Task: estimate the PBEsol result for the (11-20) surface of MoP (P-6m2) (4.8 Å film).
Answer: average distance from each atom to its closest neighbor 2.398 Å, distance between the top and bottom atomic planes of the slab 3.678 Å and minimum interatomic distance 2.338 Å

Q: What does SCAN give for aluminum substituting for germanium (site 1 of 2) in HfTiGe2O8 (I-4m2) (on 1 of 4 sublattice sites)?
A: The net spin magnetisation per cell is 1 μB and the max. atomic spin moment ms is 0.152 μB.

Q: What does PBE give for Zn substituting for In in InGaBi2 (R-3m) (1 in 7)?
A: The a-axis length is 4.254 Å, the cell length c is 22.05 Å, the mean dopant-site bond length (CN = 6) is 2.974 Å and the per-atom volume change ΔV/V0 is -1.511 %.

Task: estimate the vdW-DF result for chlorine substituting for selenium (next to 3 Nb) in molybdenum niobium selenide MoNbSe4 (P-6m2) (doped with 6.25% chlorine).
Answer: density of states N(E) averaged over approximately EF ± 0.4 eV 0.324 states/eV per atom

Task: estimate the LAK result for a neutral missing strontium atom (next to 3 Ba and 9 Sr) in ordered Ba0.2Sr0.8 (R-3m) (35-atom supercell).
Answer: density of states N(E) averaged over approximately EF ± 0.4 eV 1.209 states/eV per atom

Q: What does optB88-vdW give for bismuth substituting for tellurium (next to 3 Sb) in ScGe2SbTe5 (P3m1) (doped with 5% bismuth)?
A: The theoretical largest gap near EF is 0.358 eV and the theoretical energy separation between the highest filled and lowest empty states is 0.000 eV.

Task: estimate the PBE result for a neutral arsenic-on-antimony antisite defect in Al3AsSb2 (Cm) (pure-element reservoirs, 30-atom supercell) (remark: doubtful: it includes the strain energy of another functional's geometry).
Answer: defect formation enthalpy ΔHf -0.63 eV

Task: estimate the PBEsol result for the (11-20) facet of wurtzite BeO (P63mc) (13.5 Å slab).
Answer: surface energy σ 1.58 J m-2

Task: estimate the PBEsol result for the (001) facet of intermetallic WMo2 (Fmmm) (6.7 Å slab).
Answer: surface energy σ 3.24 J m-2

Task: estimate the PET-OMat-S (machine-learned potential) result for Pt substituting for Ag (site 2 of 2) in Ag3In (Cmmm) (under +0.5% of biaxial strain in the (110) plane, 1 in 24).
Answer: substitution energy -0.48 eV

Q: What does HSE06 give for the (100) surface of BaTe3 (P-421m) (11.9 Å film)?
A: The theoretical E_gap is 1.51 eV.

Experimentally, Sr2CuTeO6 (I4/m) has an ordered moment of 0.69 μB (for Cu, at 1.5 K, by neutron diffraction).
Q: What does HSEsol give for double perovskite Sr2CuTeO6?
A: The theoretical energy separation between the highest filled and lowest empty states is 2.845 eV and the max. atomic spin moment ms is 0.747 μB.

Task: estimate the r2SCAN result for intermetallic CoNiCu (I4mm).
Answer: magnetic moment 0.82 μB/atom

Q: What does r2SCAN give for Y substituting for La in LaAu (Cmcm) (1 in 12)?
A: The a-axis length is 3.972 Å, the lattice constant b is 11.47 Å, the cell length c is 4.795 Å, the mean dopant-site bond length (CN = 7) is 3.124 Å and the per-atom volume change ΔV/V0 is -1.205 %.

Q: What does HSE06@PBE give for the (010) facet of orthorhombic BiF3 (3.6 Å slab)?
A: The theoretical E_gap is 5.68 eV.

Task: estimate the PBEsol result for the (010) surface of TaNbC2 (C2/m) (7.9 Å film).
Answer: surface energy σ 3.58 J m-2

Q: What does HSE06@PBE give for Na2TeO3 (P321)?
A: The theoretical E_gap is 4.22 eV.

Task: estimate the vdW-DF-C09 result for a neutral interstitial hydrogen atom in ordered Sn0.75Ge0.25O2 (Pmmm) (pure-element reservoirs, 24-atom supercell).
Answer: defect formation enthalpy ΔHf -0.45 eV

Q: What does PBE give for the (110) facet of intermetallic CoAg (P4/nmm) (3.9 Å slab)?
A: The magnetic moment is 0.93 μB/atom.

Task: estimate the r2SCAN result for the (010) facet of iridarsenite (IrAs2) (P21/c) (6.1 Å slab).
Answer: average distance from each atom to its closest neighbor 2.410 Å, distance between the top and bottom atomic planes of the slab 4.697 Å and minimum interatomic distance 2.359 Å

Q: What does PBE give for HfZrGeSiO8 (I-4)?
A: The formation enthalpy is -2.78 eV/atom.

Q: What does HSE06 give for cobalt substituting for indium in ordered Sc0.6In0.4N (C2/m) (on 1 of 6 sublattice sites)?
A: The theoretical largest gap near EF is 2.488 eV and the theoretical energy separation between the highest filled and lowest empty states is 2.488 eV.

Experiment gives RuTe2 (Pa-3) a formation enthalpy of -121.1 kJ/mol (powder, 298.15 K, Knudsen effusion mass spectrometry at 860-1030 K).
Q: What does PBE give for marcasite-type RuTe2 (remark: doubtful)?
A: The formation enthalpy is -0.34 eV/atom.

Task: estimate the PET-OMat-S (machine-learned potential) result for Sn4PbGeTe6 (C2/m).
Answer: G_Hill 21.32 GPa, Hill-averaged Young's modulus 53.56 GPa, ω_max(Γ) of the simulation cell 131.1 cm-1, E_mix (ref. Sn2GeTe3 and Sn2PbTe3, both P-3m1) 6.350 meV atom⁻¹, VRH Poisson's ratio 0.256 and longitudinal wave velocity of the polycrystalline aggregate 3.162 km s⁻¹

Q: What does PBE give for sulfur substituting for tellurium (next to 2 Hf and 1 Te) in a sheet of hafnium telluride HfTe5 (doped with 3.33% sulfur) (remark: doubtful: the k-points may have missed a band edge, or a crossing of bands)?
A: The IP is 4.44 eV.

Task: estimate the PBEsol result for tungsten substituting for molybdenum in zirconium molybdenum nitride ZrMoN2 (P-6m2) (doped with 12.5% tungsten).
Answer: density of states N(E) averaged over approximately EF ± 0.4 eV 0.405 states/eV per atom

Task: estimate the PET-OMat-S (machine-learned potential) result for PtNi3Ge2Si2 (Amm2).
Answer: bulk modulus K 151 GPa

Task: estimate the PBE result for the (110) facet of cesium potassium manganese hydride CsKMnH6 (F-43m) (6.0 Å slab).
Answer: IP 4.89 eV

Task: estimate the RPBE result for the (11-20) surface of Ga2NAs (P3m1) (7.3 Å film).
Answer: IP 4.90 eV

Task: estimate the HSE06@PBE result for a two-dimensional crystal of gallium selenide GaSe.
Answer: E_vac − E_CBM 3.60 eV

Q: What does PBE give for a neutral interstitial hydrogen atom in intermetallic TiNbAl6 (C2/m) (24-atom supercell)?
A: The density of states N(E) averaged over approximately EF ± 0.4 eV is 0.259 states/eV per atom.

Q: What does PBE+D3(BJ) give for a two-dimensional crystal of ordered In0.5Ga0.5Se (Pmn21) (2-layer slab)?
A: The average distance from each atom to its closest neighbor is 2.510 Å, the vertical distance between the top and bottom atoms is 13.32 Å and the average layer-to-layer distance is 8.169 Å.